Computed values

Within PBE, Al2InN4Sc (space group P3m1) (at 9 GPa) is found to have a cell volume per atom of 12.3 A^3/atom.
SSe6TeZr4 (space group P3m1) (+0.5% biaxial strain in the (0001) plane) was studied in GFN1-xTB (tight binding) (remark: doubtful: it relaxed to a cell whose proportions differ from the given one's by over 8%), where its cell volume per atom equals 24.5 A^3/atom.
Within PBEsol, ReS2Se2V (space group P3m1) is found to have a net magnetic moment μ of 0.00 μ_B/atom.
K2SbNbS6 (space group P4/m) (at 6 GPa) was studied in PBE, where its cell volume per atom equals 22.1 A^3/atom.
Within PBE+D3(BJ), BeBr2 (space group Ibam) (-1.2% uniaxial strain along [001]) is found to have a cell volume per atom of 26.1 A^3/atom. When unstrained BeBr2 (Ibam) is measured, the volume is 26.77 Å³/atom (diffraction).
CaGeO2Pb5Sn (space group Amm2) was studied in HSE03, where its calculated VBM–CBM gap equals 0.00 eV.
AlGaN2 (space group I41/amd) was studied in PW91 (remark: doubtful: it includes the strain energy of another functional's geometry), where its E − E(P2/m) equals 0.09 meV per atom.
h-BN (space group P63/mmc) (+3% biaxial strain in the (0001) plane, other dimensions held) was studied in r²SCAN+rVV10, where its average nearest-neighbor distance ⟨d_NN⟩ equals 1.487 Å, its shortest N–X distance (X in the first shell) equals 1.487 Å and its d_max from N to its first coordination shell equals 1.487 Å.
Within PBEsol, O6ScSr2Ta (space group Amm2) (+3.6% shear strain between [001] and [100]) (remark: doubtful) is found to have a directional harmonic mean hole mass ⟨1/m_h*⟩⁻¹ of 1.528 mₑ.
A free-standing 2D crystal of F8SnTi (-2% biaxial strain in its plane) was studied in PBEsol, where its electron affinity equals 6.56 eV.
Within r²SCAN, CoPbTh (space group P-62m) is found to have a DOS within ~0.2 eV of E_F of 0.312 states/eV per atom.
Within LDA, BaO6Ru2Sr (space group Amm2) is found to have an E_f of -2.22 eV per atom.
L10 CoPt (space group P4/mmm) was studied in WC, where its DOS within ~0.2 eV of E_F equals 1.089 states/eV per atom, its average Fermi velocity equals 3.994 10⁵ m/s, its electron spin polarization in an energy window around E_F equals -60.31 % and its largest local magnetic moment (spin contribution) equals 1.851 μ_B. In experiments on it, the ordered moment is 1.7 μB (for Co, on a powder).
ScBiAl2O6 (space group R3) (on the lattice of ScInAl2O6) was studied in HSE06, where its calculated VBM–CBM gap equals 4.27 eV.
cubic SnTiO3 (space group Pm-3m) was studied in PBEsol, where its D_calc equals 6.006 g/cm^3, its average nearest-neighbor distance ⟨d_NN⟩ equals 2.112 Å, its unit cell dimension a equals 3.900 Å and its average Sn-site bond length (12 nearest neighbors) equals 2.758 Å.
Within PBE+U, CsNaNiO2 (space group C2/m) is found to have a cell volume per atom of 18.5 A^3/atom.
Within PET-OMat-S (machine-learned potential), Ni4PtSi10 (space group Immm) is found to have a Hill-averaged shear modulus G_H of 35.68 GPa, an isotropic Young's modulus in the Voigt–Reuss–Hill (VRH) scheme of 99.17 GPa, a Voigt-Reuss-Hill Poisson ratio ν_VRH of 0.390, a longitudinal sound speed in the polycrystalline material of 5.912 km/s, a speed of sound (shear waves, polycrystal) of 2.515 km/s and an elastic-constant Debye temperature T_D of 351.6 K.
AsBi2O8P (space group C2) was studied in PBE0@PBE, where its calculated VBM–CBM gap equals 5.47 eV.
CrFePtPd (space group Pmm2) (on the lattice of CrFePtNi) was studied in PBEsol, where its DOS within ~0.4 eV of E_F equals 0.911 states/eV per atom and its largest local magnetic moment (spin contribution) equals 2.503 μ_B.
Within PBE, C4Hf3Nb (space group Pm-3m) is found to have a cell volume per atom of 12.2 A^3/atom.
D019 Fe3Sn (-0.5% biaxial strain in the (0001) plane) was studied in PBE, where its DOS within ~0.2 eV of E_F equals 0.636 states/eV per atom, its electron spin polarization in an energy window around E_F equals -4.76 %, its largest local magnetic moment (spin contribution) equals 2.328 μ_B, its E(ε) − E(0) equals 0.440 meV per atom and its average of the two in-plane principal stresses (tension taken as positive) equals -0.902 GPa. As measured, unstrained Fe3Sn (P63/mmc) has an ordered moment of 2.27 μB (single crystal, for Fe, 2 K, SQUID saturation magnetisation per Fe).
BiCu3InNi3 (space group Pm) (+1% biaxial strain in the (001) plane) was studied in PBEsol, where its DOS within ~0.2 eV of E_F equals 0.526 states/eV per atom, its E(ε) − E(0) equals 1.560 meV per atom and its average of the two in-plane principal stresses (tension taken as positive) equals 1.906 GPa.
Ge2STe (space group Pm) (+1.6% biaxial strain in the (001) plane) was studied in PBE, where its unit cell dimension a equals 4.419 Å, its lattice parameter b equals 4.070 Å, its cell parameter along the c axis equals 6.003 Å, its D_calc equals 4.728 g/cm^3, its average nearest-neighbor distance ⟨d_NN⟩ equals 2.566 Å and its shortest Ge–X distance (X in the first shell) equals 2.428 Å.
Within PBE, O3PbRu (space group R3m) (on the lattice of PbZrO3) is found to have an average nearest-neighbor distance ⟨d_NN⟩ of 2.064 Å and an average Ru-site bond length (6 nearest neighbors) of 2.126 Å.
CHfO4 (space group Cc) was studied in rSCAN, where its calculated VBM–CBM gap equals 4.84 eV.
cubic Br3CsSn (space group Pm-3m) was studied in GW (G0W0 from PBE), where its calculated smallest valence-to-conduction band gap at the same k-point equals 1.095 eV.
Within WC, β-AsLi3O4 (+0.5% biaxial strain in the (001) plane) is found to have a calculated VBM–CBM gap of 4.10 eV.
Within PET-OMat-S (machine-learned potential), PtRu3 (space group Pm-3m) is found to have a bulk modulus B of 284 GPa.
Within GFN1-xTB (tight binding), wurtzite ClCu (-1% biaxial strain in the (0001) plane) (remark: without LO-TO splitting) is found to have a maximum zone-center phonon frequency (no LO-TO splitting) of 258 cm⁻¹. When unstrained ClCu (F-43m) is measured, the highest zone-centre phonon is 173 cm⁻¹ (single crystal, 80 K, Raman).
Within TASK, CdMg3O4 (space group Pm-3m) is found to have a calculated VBM–CBM gap of 2.87 eV.
Within HSE06@PBE, GeMg2O6Si (space group R3) is found to have a calculated smallest valence-to-conduction band gap at the same k-point of 6.561 eV.
CI4Mg4 (space group I4/mmm) was studied in PBEsol, where its cell volume per atom equals 23.8 A^3/atom.